Computed values

## GaAl3O6 (space group R3)
r2SCAN+rVV10 results
theoretical smallest direct gap: 5.88 eV
measured: GaAl3O6 (alloy, R-3c): band gap = 7.88 eV (film, XPS energy-loss onset)

## monoclinic potassium sodium lutetium oxide K4Na5Lu9O18 (space group C2/m)
HSE06 hybrid DFT results
theoretical smallest direct gap: 5.37 eV

## YAgSe2 (space group P212121)
HSE06 hybrid DFT results
theoretical smallest direct gap: 1.99 eV

## rhombohedral potassium bismuth fluoride KBi2F7 (space group R-3m)
HSE06 hybrid DFT results
theoretical smallest direct gap: 5.94 eV

## tetragonal lithium beryllium sulfide Li2Be3S4 (space group P-4m2)
HSE06 hybrid DFT results
theoretical smallest direct gap: 3.88 eV

## beta-BaZn2As2 (space group I4/mmm)
HSE06 hybrid DFT results
theoretical smallest direct gap: 0.76 eV

## trigonal cerium thorium oxide CeTh2O6 (space group P-3m1)
HSE06 hybrid DFT results
theoretical smallest direct gap: 3.61 eV

## triclinic In2SiSe3 (space group P-1)
HSE06 hybrid DFT results
theoretical smallest direct gap: 0.95 eV

## RbMg(CO3)F (space group P-62m)
r2SCAN meta-GGA results
theoretical smallest direct gap: 5.60 eV

## orthorhombic perovskite CsCaI3
HSE06 hybrid DFT results
theoretical smallest direct gap: 5.09 eV

## cubic Zn4B6O12S (space group I-43m)
r2SCAN+rVV10 results
theoretical smallest direct gap: 5.34 eV

## tetragonal potassium copper oxide K3CuO2 (space group I4/mmm)
HSE06 hybrid DFT results
theoretical smallest direct gap: 2.96 eV

## rhombohedral strontium bismuth indium oxide Sr2BiInO6 (space group R-3)
HSE06 hybrid DFT results
theoretical smallest direct gap: 2.06 eV

## tetragonal ThAgAsO (space group P4/nmm)
HSE06+D3 results
theoretical smallest direct gap: 0.54 eV
density: 10.29 g/cm3

## Rb2Na3AlO4 (space group C2)
HSE06 hybrid DFT results
theoretical smallest direct gap: 4.07 eV

## Na2BaSiTe4 (space group I-42m)
HSE06 hybrid DFT results
theoretical smallest direct gap: 1.27 eV

## trigonal NaLiIBr (space group P3m1)
HSE06 hybrid DFT results
theoretical smallest direct gap: 5.03 eV
density: 2.86 g/cm3
energy above the lowest-energy combination of other phases: 39 meV/atom

## cubic strontium ruthenium hydride Sr2RuH6 (space group Fm-3m)
HSE06 hybrid DFT results
theoretical smallest direct gap: 3.69 eV

## orthorhombic lanthanum zinc phosphide LaZn3P3 (space group Pnma)
HSE06 hybrid DFT results
theoretical smallest direct gap: 0.70 eV

## tetragonal potassium lithium oxide KLiO (space group P4/nmm)
HSE06 hybrid DFT results
theoretical smallest direct gap: 4.88 eV

## orthorhombic barium gold hydride Ba3AuH5 (space group Cmcm)
r2SCAN meta-GGA results
theoretical smallest direct gap: 2.29 eV

## rhombohedral sodium lanthanum oxide NaLaO2 (space group R-3m)
HSE06 hybrid DFT results
theoretical smallest direct gap: 5.85 eV

## monoclinic potassium gallium fluoride KGaF4 (space group P21/m)
r2SCAN+rVV10 results
theoretical smallest direct gap: 6.53 eV

## monoclinic Cs4GeO4 (space group C2/c)
B3LYP results
theoretical smallest direct gap: 4.27 eV
density: 4.77 g/cm3

## tetragonal ZnP2H4 (space group I-42d)
HSE06 hybrid DFT results
theoretical smallest direct gap: 4.34 eV

## monoclinic Rb4GeO4 (space group C2/c)
HSE06 hybrid DFT results
theoretical smallest direct gap: 4.20 eV

## orthorhombic lithium cadmium tin selenide Li2CdSnSe4 (space group Pmn21)
HSE06 hybrid DFT results
theoretical smallest direct gap: 2.31 eV
measured: Li2CdSnSe4 (Pna21): band gap = 2.2 eV (powder, diffuse reflectance)

## monoclinic PON (space group Cc)
r2SCAN meta-GGA results
theoretical smallest direct gap: 6.31 eV

## rhombohedral Cu5TeCl3 (space group R3m)
HSE06 hybrid DFT results
theoretical smallest direct gap: 1.34 eV

## TlBrCl (space group I41)
HSE06 hybrid DFT results
theoretical smallest direct gap: 2.76 eV

## PbCdTeO6 (space group P-31c)
HSE06 hybrid DFT results
theoretical smallest direct gap: 0.69 eV

## In2Ge2O7 (space group Fd-3m)
HSE06 hybrid DFT results
theoretical smallest direct gap: 3.18 eV
measured: In2Ge2O7 (C2/m): band gap = 4.43 eV